Simulation summary

A-type Y2O3, at 2.5 gigapascals by PBE0 -> computed electronic band gap 6.51 eV [observed: Y2O3 (Ia-3) at ambient pressure: band gap = 5.6 eV (approximate value)]
fcc Sb in Fm-3m by DFT-PBE -> electronic DOS in a window of about ±0.2 eV centered on the Fermi energy 0.694 states/eV per atom, average Fermi velocity 13.95 10⁵ m/s
B2AsSb in P-4m2 by RPBE+D3 (remark: without LO-TO splitting) -> maximum zone-center phonon frequency (no LO-TO splitting) 664 cm-1
In2GaAlN4 in Pm, +3% biaxial strain in the (010) plane, other dimensions held by PBE0@PBE -> computed direct gap E_g,dir 2.044 eV
CoRhMn2Ge2 in P-6m2 by DFT (LDA) -> electronic DOS in a window of about ±0.2 eV centered on the Fermi energy 0.752 states/eV per atom, near-E_F spin polarization -7.66 %, maximum local spin moment 2.472 μ_B
PdPtS4, 2D sheet, +3% in-plane biaxial strain by DFT-PBEsol -> EA 5.27 eV
CoInO3 in P4mm, at 6 gigapascals by PET-OMAD-S (machine-learned potential) -> volume 10.2 Å³ per atom
rock-salt HfN, uniaxial [001] strain of -2% by RPBE -> electronic DOS in a window of about ±0.2 eV centered on the Fermi energy 0.306 states/eV per atom, average Fermi velocity 10.73 10⁵ m/s, total energy per atom referenced to zero strain 7.447 meV per atom, axial stress under uniaxial loading (tensile positive) -10.74 GPa
PbBi in C2/m, -1% uniaxial strain along [100] by DFT-PBE -> volume 35.0 Å³ per atom
Hf2SnBaO6 in Amm2, uniaxial [100] strain of +0.5% by MACE-MPA-0+D3(BJ) (machine-learned potential) -> volume 14.6 Å³ per atom
W2S3Se, 2D sheet by PBE+SOC (remark: doubtful) -> valence band maximum below the vacuum level 5.48 eV
Pd2FeMn in I-4m2 by DFT-PBEsol (remark: not the ground state) -> volume 13.8 Å³ per atom
VZr3N4 in Pm-3m, (001)-plane biaxial strain: -0.5% by SevenNet-l3i5 (machine-learned potential) -> total energy per atom referenced to zero strain 1.033 meV per atom, mean in-plane stress σ_∥ (positive = tensile) -2.858 GPa
SnPb4S2Te3 in C2/m, (001)-plane biaxial strain: -1% by DFT-PBEsol -> volume 29.5 Å³ per atom
PtS in P42/mmc, +1% biaxial strain in the (100) plane by PET-OMAD-S (machine-learned potential) -> volume 18.5 Å³ per atom [observed: unstrained PtS (P42/mmc): volume = 18.36 Å³/atom (diffraction)]
ZrTi2SnTe8 in C2/m, -2.25% uniaxial strain along [010], other dimensions held by PBE+D3(BJ) -> ⟨d_NN⟩ 2.787 Å, shortest Sn nearest-neighbour distance 2.932 Å, maximum first-shell Sn–neighbour separation r_max 2.951 Å
In2CS in P3m1 by DFT-PBEsol -> incompressibility 73 GPa
SnSiO4 in R-3m, at 2 GPa by DFT-r2SCAN -> cell parameter a 5.710 Å, cell length c 27.93 Å, calculated density 2.663 g/cc, ⟨d_NN⟩ 1.673 Å, shortest O nearest-neighbour distance 1.598 Å, maximum first-shell O–neighbour separation r_max 1.898 Å
cubic perovskite AgMgF3 in Pm-3m by PET-MAD-S 1.6 (machine-learned potential) -> shear modulus (VRH average) 43.53 GPa, isotropic Young's modulus in the Voigt–Reuss–Hill (VRH) scheme 112.4 GPa, C11 166.1 GPa, C12 51.59 GPa, C44 36.19 GPa, Poisson's ratio ν_H in the Hill approximation 0.291
MoReO6 in P4mm by DFT-PBEsol (remark: doubtful) -> formation energy per atom -1.83 eV/atom
HfGeO4 in P4/mmm, with the lattice vectors of HfSnO4 by DFT-r2SCAN -> ⟨d_NN⟩ 2.178 Å, average Ge-site bond length (8 nearest neighbors) 2.171 Å
cubic PbCsI3, at 4 gigapascals by PET-OMAD-S+D3(BJ) (machine-learned potential) -> volume 39.9 Å³ per atom [observed: PbCsI3 (Pnma) at ambient pressure: volume = 47.46 Å³/atom (295 K, diffraction)]
AlGaNAs in P3m1 by SCAN -> electronic DOS in a window of about ±0.2 eV centered on the Fermi energy 0.087 states/eV per atom
w-BN, uniaxial [1-100] strain of -2.4% by GFN1-xTB (tight binding) -> average electron effective mass 0.94 m_0